PBE run on delta′-NbN finished: E_form = -1.15 eV per atom; vs expt.: NbN (phase not stated): formation enthalpy = -236.4 kJ/mol (298.15 K)
r2SCAN+rVV10 run on ordered Sn0.75Ge0.25Se (Pm-3m) finished: atomic volume = 25.6 Å3/atom
HSE06 run on InAs (Pa-3), (001) surface, 11.1 Å film finished: electron affinity χ = 4.24 eV; vs expt.: InAs (zinc blende, F-43m): electron affinity = 5.06 eV (single crystal)
PBE run on Zr2NbN3 (P-3m1), (10-10) surface, 11.1 Å film finished: mean nearest-neighbor separation = 2.155 Å, distance between the top and bottom atomic planes of the slab = 9.838 Å, closest atom–atom distance = 1.964 Å
PET-OMat-S (machine-learned potential) run on CaSb2 (P21/m), (010)-oriented surface, 10.7 Å film finished: γ_surf = 0.51 J/m²
LDA run on LaB5C (P4mm), N dopant on a C site (N_C), 1 in 4 (remark: doubtful: it includes the strain energy of another functional's geometry) finished: substitution energy = 0.62 eV
HSE06+D3(BJ) run on Cu2Ti3TeP6O24 (R3) finished: calculated band gap = 2.12 eV
PET-OMat-S (machine-learned potential) run on VMoGe4 (P21/m) finished: atomic volume = 15.8 Å3/atom
PW91 run on TaNbCN (P3m1) finished: density of states within about 0.4 eV of the Fermi energy = 0.380 states/eV per atom
PBE+D3 run on wurtzite CdTe (P63mc), neutral missing Te atom (v_Te), 36-atom cell, Te-rich (remark: doubtful) finished: formation energy = 2.78 eV
PBEsol run on Ga2AlN2As (P3m1), Sn dopant on an Al site (Sn_Al), 1 in 4 finished: cell length a = 3.449 Å, cell length c = 8.621 Å, doped-site bond distance d_avg, averaged over the 4 nearest neighbours = 2.241 Å, volumetric strain based on volume per atom = 4.812 %
PBEsol run on ordered Mg0.5Zn0.5O (P4/mmm), (110)-oriented surface, 8.5 Å film finished: mean nearest-neighbor separation = 2.109 Å, distance between the top and bottom atomic planes of the slab = 6.489 Å, closest atom–atom distance = 2.091 Å
LDA run on Al3InN4 (P-43m) finished: calculated band gap = 2.56 eV
LDA run on ordered AlP0.5As0.5 (R-3m) finished: density of states within about 0.4 eV of the Fermi energy = 0.335 states/eV per atom
optB86b-vdW run on TaTi2Se6 (C2/m), two-dimensional (2D) nanosheet, 2 layers finished: calculated band gap = 0.00 eV
r2SCAN+D3(BJ) run on WTe2 (Pmn21) finished: cell length a = 3.502 Å, b lattice parameter = 6.273 Å, cell length c = 14.24 Å, density ρ = 9.323 g/cm³, mean nearest-neighbor separation = 2.743 Å, mean interlayer d-spacing = 7.119 Å; vs expt.: a = 3.477, b = 6.249, c = 14.018 Å (single crystal, 113 K, single-crystal X-ray diffraction, on the paper's own axes), density = 9.4 g/cm³